formula; space group; case; theory; remark; result; experiment
AsNS2Cl6; No. 71; -; HSE06+D3; -; volume per atom 25.9 A^3/atom; -
La2OS2; No. 129; -; HSE06+D3(BJ); -; volume per atom 23.2 A^3/atom; -
Sc3Ni2Hg; No. 123; -; BEEF-vdW; -; volume per atom 18.1 A^3/atom; -
HfNb2AlC2; No. 194; -; SOGGA; -; volume per atom 13.5 A^3/atom; -
C6H15N3O7; P21; at 0.5 GPa; HSE06+D3(BJ); -; theoretical Eg (direct) 5.465 eV; -
C10H6Cl2AuI4N2; No. 2; biaxially strained by -3% in the (001) plane; r²SCAN+D3(BJ); -; "density of electronic states g(E) within roughly 0.4 eV on either side of the Fermi level 0.112 states/eV per atom; strain energy 1.566 meV/atom; mean in-plane normal stress in the tension-positive convention -0.464 GPa"; -
Ti2FePt9; No. 123; -; EAM (force field); not the ground state; "single-crystal elastic constant C44 73.61 GPa; polycrystalline Poisson's ratio ν (Hill average) 0.389; isotropic aggregate VP 4.228 km/s; vt (polycrystal) 1.802 km/s; Debye temperature derived from elastic moduli 246.3 K"; -
NbSn2S6; No. 12; -; r²SCAN+rVV10; -; density of electronic states g(E) within roughly 0.2 eV on either side of the Fermi level 0.200 states/eV per atom; -
PdAgB2F8; No. 164; -; mBEEF; -; volume per atom 15.1 A^3/atom; -
Ti2Nb2Ge3; No. 166; -; r2SCAN meta-GGA; doubtful: the average over energy may be far from the value at the Fermi level itself, and can even change the other way; density of electronic states g(E) within roughly 0.2 eV on either side of the Fermi level 0.348 states/eV per atom; -
Sc3CoPb3Ge2; No. 189; fixed Sc3CoGa3Ge2 cell; PET-OMat-S (machine-learned potential); -; "single-crystal elastic constant C11 201.5 GPa; single-crystal elastic constant C12 298.0 GPa; single-crystal elastic constant C13 122.5 GPa; single-crystal elastic constant C33 219.0 GPa; single-crystal elastic constant C44 48.93 GPa"; -
C14H4S12; P-1; +1% uniaxial strain along [010]; HSE06+D3; -; "longest C–neighbour distance in the first coordination sphere 1.348 angstrom; strain averaged over the two transverse directions -0.250 %"; -
2H-GaP; -; pressure: 4 GPa; GGA-PBEsol; doubtful; electron effective mass 0.31 m0; GaP (zincblende, F-43m) at ambient pressure: electron mass = 0.35 m_e (X minimum)
Ti5Te8; No. 12; -; GGA-PBEsol; -; density of electronic states g(E) within roughly 0.4 eV on either side of the Fermi level 0.728 states/eV per atom; -
Nb9S8; No. 1; -; r2SCAN meta-GGA; -; "ρ 5.861 g/cc; mean NN distance 2.517 angstrom; a 6.780 angstrom; b-axis length 6.946 angstrom; unit-cell parameter c 6.992 angstrom; average distance from the Nb site to the atoms in its nearest-neighbour shell 2.696 angstrom"; -
FePt3Co8; No. 10; -; EAM (force field); -; "GH 52.81 GPa; isotropic Young's modulus in the Voigt–Reuss–Hill (VRH) scheme 145.0 GPa; polycrystalline Poisson's ratio ν (Hill average) 0.373; isotropic aggregate VP 4.476 km/s; vt (polycrystal) 2.017 km/s; Debye temperature derived from elastic moduli 296.9 K"; -
PuSi; No. 216; -; DFT-LDA; not the ground state; magnetization M 2.47 Bohr magnetons per atom; PuSi (Pnma): saturation moment per atom = 0.165 μB (saturation magnetisation)
In3Se2; No. 166; -; r2SCAN meta-GGA; -; heat of formation -0.48 eV atom⁻¹; -
FeCo4Ni8; No. 12; pressure: 8 GPa; HSE12; -; theoretical band gap Eg 0.00 eV; -
Ca2WO4; I4/mmm; -; r²SCAN+rVV10; -; theoretical band gap Eg 0.00 eV; -
Hf2GaN; No. 160; fixed Hf2AlN cell; r2SCAN meta-GGA; -; "mean NN distance 2.406 angstrom; average distance from the Ga site to its 12 nearest neighbors 3.050 angstrom"; -
WTa2S4Se2; No. 187; -; optPBE-vdW; -; theoretical band gap Eg 0.00 eV; -
HfZr2S3Te3; No. 8; -; DFT-LDA; doubtful: it includes the strain energy of another functional's geometry; heat of formation -1.32 eV atom⁻¹; -
Ag10Au2In3Bi; No. 47; -; r2SCAN meta-GGA; -; heat of formation -0.02 eV atom⁻¹; -
ordered In0.25Ga0.75P0.5As0.5; No. 160; -; GGA-PBEsol; -; heat of formation -0.28 eV atom⁻¹; -
Sn4C5; No. 12; -; SevenNet-l3i5 (machine-learned potential); -; volume per atom 14.9 A^3/atom; -
Pt3ZrO; Pm-3m; -; r²SCAN+rVV10; -; volume per atom 15.7 A^3/atom; -
Pt5Cu; No. 65; fixed Pt5Au cell; DFT-LDA; -; "reflectance at 589 nm 73.74 %; index of refraction at 589 nm 1.974; extinction coefficient k at 589 nm 4.607; index of refraction at 193 nm 1.774; extinction coefficient k at 193 nm 1.535"; -
Ag7Cd; Fm-3m; -; HSE06 hybrid DFT; -; volume per atom 18.0 A^3/atom; -
Hg2Zn4SeTe5; No. 156; -; GGA-PBEsol; -; incompressibility 48 GPa; -
Pt6Mn5Fe; No. 12; -; PBEsol+DMFT; not the ground state; "largest long-lived d-shell local moment in the paramagnetic state 3.791 Bohr magnetons; largest unscreened (instantaneous) d-shell local moment 3.912 Bohr magnetons"; -
SnSeO5; C2/c; -; BEEF-vdW; -; "strong-absorption onset (α = 10 μm⁻¹) 3.567 eV; reflectance at 589 nm 11.88 %; index of refraction at 589 nm 2.052; extinction coefficient k at 589 nm 0.002; index of refraction at 193 nm 1.842; extinction coefficient k at 193 nm 0.635"; -